## HfIrGe (space group Pnma, orthorhombic)
PBE results
atomic volume: 16.8 Å³/atom

## Co3Sn2S2 (space group R-3m)
PBE results
atomic volume: 15.8 Å³/atom
observed: volume = 15.54 Å³/atom (diffraction)

## Rb2Pb3O7 (space group C2/m, monoclinic)
r2SCAN+rVV10 results
atomic volume: 15.8 Å³/atom

## CsK2As (space group Fm-3m, cubic)
r2SCAN+rVV10 results
atomic volume: 34.2 Å³/atom

## CsAuS2 (space group P4/mbm, tetragonal)
HSE06 results
atomic volume: 30.0 Å³/atom

## Li3CrV2O6 (space group C2/m)
r2SCAN+U results
atomic volume: 8.9 Å³/atom

## NaRh6GeAs3 (space group P-6m2)
r2SCAN results
atomic volume: 15.2 Å³/atom

## Cr7Se9Cl3 (space group Cm)
r2SCAN results
atomic volume: 21.6 Å³/atom

## Ba2AsCl (space group Pnma, orthorhombic)
r2SCAN results
atomic volume: 36.5 Å³/atom

## Li2CaF4 (space group Cmcm, orthorhombic)
r2SCAN results
atomic volume: 10.2 Å³/atom

## GdPtSi2 (space group Immm, orthorhombic)
r2SCAN results
atomic volume: 18.2 Å³/atom

## ZrNiC2 (space group P4/nmm)
r2SCAN results
atomic volume: 10.3 Å³/atom

## NiPSe3 (space group C2/m, monoclinic)
r2SCAN+rVV10 results
atomic volume: 21.5 Å³/atom

## Mg3ZrTaN5 (space group Cm, monoclinic)
r2SCAN results
atomic volume: 10.8 Å³/atom

## ScFe3N (space group P4/mmm, tetragonal)
r2SCAN results
atomic volume: 12.2 Å³/atom

## CsZnCoF6 (space group Imma, orthorhombic)
r2SCAN+U results
atomic volume: 15.4 Å³/atom

## CaSc4Si3 (space group Cmcm, orthorhombic)
PBE results
atomic volume: 21.0 Å³/atom

## Ni2Al2Si (space group P2/m, monoclinic)
r2SCAN results
atomic volume: 12.9 Å³/atom

## Mg4Ni2PtO8 (space group I4/mmm, tetragonal)
r2SCAN results
atomic volume: 10.0 Å³/atom

## La2ZnCoO6 (space group R-3, rhombohedral)
r2SCAN results
atomic volume: 11.6 Å³/atom

## ZnFeOCl3 (space group P21)
r2SCAN+U+rVV10 results
atomic volume: 23.1 Å³/atom

## LaVGe (space group P4/nmm, tetragonal)
r2SCAN results
atomic volume: 23.6 Å³/atom

## CsAlGe2S6 (space group P1, triclinic)
PBE results
atomic volume: 26.8 Å³/atom

## KCu3Te2 (space group C2/m, monoclinic)
r2SCAN results
atomic volume: 23.4 Å³/atom
observed: volume = 23.66 Å³/atom (diffraction)

## Cs2CdCl4 (space group P2_1/m, monoclinic)
PBE results
atomic volume: 40.4 Å³/atom
observed: Cs2CdCl4 (I4/mmm): volume = 33.36 Å³/atom (diffraction)

## Ra2BiTe (space group C2/m, monoclinic)
r2SCAN+rVV10 results
atomic volume: 46.0 Å³/atom

## KCN (space group Amm2, orthorhombic)
r2SCAN results
atomic volume: 19.5 Å³/atom

## MgRuRhSb (space group P4/nmm, tetragonal)
r2SCAN results
atomic volume: 15.4 Å³/atom

## beta-Li5AlO4
r2SCAN results
atomic volume: 9.2 Å³/atom
observed: volume = 9.35 Å³/atom (diffraction)

## CsOsO4 (space group I41/a)
r2SCAN results
atomic volume: 21.6 Å³/atom

## CaAl2Se4 (space group I422, tetragonal)
HSEsol results
atomic volume: 24.4 Å³/atom

## LiPtGe4 (space group I4/mcm), no spin
r2SCAN results
atomic volume: 16.7 Å³/atom